crystal; symmetry; system; lab value; functional; remark; result
MgHgTe2; Amm2; -; -; DFT-HSE06; -; highest zone-centre vibration of the computed cell 261.9 cm⁻¹
InAlBAs3; Pmn21; -; -; DFT-r2SCAN; -; "hole mass (harmonic mean over directions) 0.156 m_e; shear modulus (Hill average) 48.15 GPa; Young's modulus (Hill average) 119.9 GPa; Poisson's ratio (Hill average) 0.245; Vickers hardness (empirical estimate) 7.271 GPa"
tetragonal RbNa2TaSe4; #121; -; -; DFT-HSE06; -; calculated band gap 2.9 eV
In2Sc3P4N; Cm; -; -; HSE12s; -; calculated band gap 0.0 eV
monoclinic SrBiBO4; #12; at the lattice parameters of BaBiBO4; -; DFT-r2SCAN; -; "lowest optical phonon at the zone centre (negative if imaginary) 20.35 cm⁻¹; mean electronic relative permittivity 3.608; long-wavelength refractive index (mean over directions) 1.899"
Cs2MoOF5; I4mm; -; -; DFT-HSE06; -; "density 3.909 g/cm³; mean distance to the nearest neighbour 2.182 Å"
tetragonal GePdNi2Si2; #99; -; -; DFT-r2SCAN; -; volume 13 Å³ per atom
trigonal Ga2AlBSb4; #156; -; -; MACE-MPA-0 (machine-learned potential); without LO-TO splitting; top optical phonon 448 cm⁻¹
hexagonal CoBi; #194; at the lattice parameters of CoSb; -; DFT (LDA); -; lowest optical phonon at the zone centre (negative if imaginary) 137.3 cm⁻¹
Al2In2PAs3; C2/m; -; -; r²SCAN+SOC; -; "density of states within about 0.4 eV of the Fermi level 0.386 states/eV per atom; energy of mixing from In4PAs3 and Al4PAs3 in the C2/m structure 30.23 meV/atom"
monoclinic Sc2Te3; #15; under 6 GPa pressure; -; DFT-PBEsol; -; density of states within about 0.2 eV of the Fermi level 0.149 states/eV per atom
K2ScInO4; P2/m; -; -; DFT (LDA); doubtful; hole mass (harmonic mean over directions) 1.179 m_e
hexagonal Li2CuAs; #194; -; -; DFT (LDA); -; energy of formation -0.5 eV per atom
rhombohedral Pb3Ge7; #160; at the lattice parameters of Sn3Ge7; -; MS-PBEl; -; density of states within about 0.2 eV of the Fermi level 0.195 states/eV per atom
cubic BaCaScNbO6; #216; -; -; DFT-r2SCAN; -; volume 13 Å³ per atom
trigonal Cd3SSe2; #157; -; -; HLE16; -; calculated band gap 2.0 eV
HfV2WO10; P4; -; -; DFT (LDA); doubtful; mean electron mass 1.04 electron masses
rhombohedral CsAsSTe; #160; -; -; DFT (LDA); -; bulk modulus 42 GPa
monoclinic Al2Se3; #9; -; formation enthalpy = -569 kJ/mol (298 K, thermochemical tables); SOGGA; -; energy of formation -0.7 eV per atom
Li3Sb; Fm-3m; -; band gap = 1.25 eV (β); optPBE-vdW; -; calculated band gap 0.8 eV
monoclinic Cu2ZrTe3; #12; under 8 GPa pressure; -; r²SCAN+rVV10+SOC; -; density of states within about 0.4 eV of the Fermi level 0.136 states/eV per atom
triclinic CuAgGa2Se2Te2; #1; at the lattice parameters of CuAgAl2Se2Te2; -; DFT-r2SCAN; -; lowest optical phonon at the zone centre (negative if imaginary) 43.20 cm⁻¹
tetragonal Na2PbGeS4; #121; -; -; PET-OMat-S (machine-learned potential); -; volume 25 Å³ per atom
ZrS2Br2; C2/m; -; -; vdW-DF-C09; -; energy of formation -1.6 eV per atom
orthorhombic Cd2HgZnSe4; #38; -; -; DFT-r2SCAN; -; hole mass (harmonic mean over directions) 0.177 m_e
rhombohedral MgO; #160; -; -; rigid-ion Morse (force field); -; lowest optical phonon at the zone centre (negative if imaginary) 84.83 cm⁻¹
tetragonal Si3Ge2Sn; #119; -1.2% uniaxial strain parallel to [001]; -; DFT-r2SCAN; -; "lowest optical phonon at the zone centre (negative if imaginary) 67.80 cm⁻¹; mean lattice thermal conductivity at 300 K 30.50 W/(m K); lattice thermal conductivity across the c axis at 300 K 35.75 W/(m K); mean lattice thermal conductivity at 300 K with a single isotope of each element 33.93 W/(m K)"
tetragonal TiRh2Sn; #139; -; -; DFT-r2SCAN; -; calculated band gap 0.0 eV
Rb2Ag2SeTe; P-6m2; -2% biaxial strain in the (10-10) plane; -; DFT-PBEsol; -; "energy relative to the unstrained cell 3.928 meV/atom; mean in-plane stress, positive in tension -1.050 GPa"
cubic V4Co4SiGe3; #215; -; -; DFT-r2SCAN; -; mean electron mass 0.43 electron masses
Ti3Au2; I4/mmm; -; -; DFT-HSE06; -; density of states within about 0.2 eV of the Fermi level 0.803 states/eV per atom
ZrGe2O6; P-31m; -; -; MACE-MPA-0 (machine-learned potential); without LO-TO splitting; top optical phonon 706 cm⁻¹